At the r²SCAN level, W3B2 [Cmmm] (no spin) shows a cell volume per atom of 11.5 Å3/atom. At the r²SCAN level, pirquitasite (AZTS) [I-4] shows a cell volume per atom of 23.0 Å3/atom. According to r²SCAN, ZrCuSi2 [Imm2] (no spin) has a cell volume per atom of 15.8 Å3/atom. At the r²SCAN level, magnesium thioaluminate [I-4] shows a cell volume per atom of 22.1 Å3/atom. As measured, MgAl2S4 (Pnma) has a volume of 19.10 Å³/atom (diffraction). According to r2SCAN+rVV10, BaPbOI2 [C2/m] has a cell volume per atom of 33.6 Å3/atom. At the r²SCAN level, PaPt3Ge [P4mm] shows a cell volume per atom of 18.6 Å3/atom. According to r²SCAN, tetragonal magnesium dihydride has a cell volume per atom of 10.1 Å3/atom. Experiment gives it a volume of 10.27 Å³/atom (diffraction). At the r²SCAN level, NaVO3·H2O [P2_1] shows a cell volume per atom of 11.0 Å3/atom. At the r2SCAN+rVV10 level, TlAgI2 [I4/mcm] shows a cell volume per atom of 32.9 Å3/atom. Measurements on it find a volume of 33.30 Å³/atom (diffraction). At the r²SCAN level, Y2NiSi2 [C2/m] shows a cell volume per atom of 18.9 Å3/atom. According to r²SCAN, NaLaS2 [P2/m] has a cell volume per atom of 25.4 Å3/atom. At the r²SCAN level, Ru2GaGe [P4/mmm] shows a cell volume per atom of 13.5 Å3/atom. According to r2SCAN+rVV10, Ba3MgS3Cl2 [P6_3/mcm] has a cell volume per atom of 25.5 Å3/atom. At the r²SCAN level, AcS [Fm-3m] shows a cell volume per atom of 28.4 Å3/atom. At the r²SCAN level, NdNi2Sb2 [P4/nmm] shows a cell volume per atom of 19.8 Å3/atom. According to r2SCAN+D4, niobium(V) oxynitride [P4/nmm] has a cell volume per atom of 11.8 Å3/atom. In experiments on NbON (P21/c), the volume is 10.65 Å³/atom (diffraction). According to r²SCAN, CsYBeSe3 [Cmcm] has a cell volume per atom of 29.4 Å3/atom. At the r²SCAN level, GaRhCl6 [Pnn2] (no spin) shows a cell volume per atom of 21.8 Å3/atom. At the r2SCAN+rVV10 level, beta-iron monoselenide [P4/nmm] shows a cell volume per atom of 21.0 Å3/atom. Measurements on it find a volume of 19.65 Å³/atom (293 K, diffraction). At the r²SCAN level, Y2HfS5 [Pnma] shows a cell volume per atom of 20.3 Å3/atom. In the lab, Y2HfS5 (Pnma) shows a volume of 19.96 Å³/atom (diffraction). At the PBE level, LaNb3Mo [P4/nmm] (no spin) shows a cell volume per atom of 20.7 Å3/atom. According to PBE, Y5CuPb3 [P6_3/mcm] has a cell volume per atom of 27.4 Å3/atom. According to r²SCAN, ordered K0.5Na0.5LuO2 [R-3m] has a cell volume per atom of 14.2 Å3/atom. According to r²SCAN, Rb5GdO4 [Pmmn] has a cell volume per atom of 25.4 Å3/atom.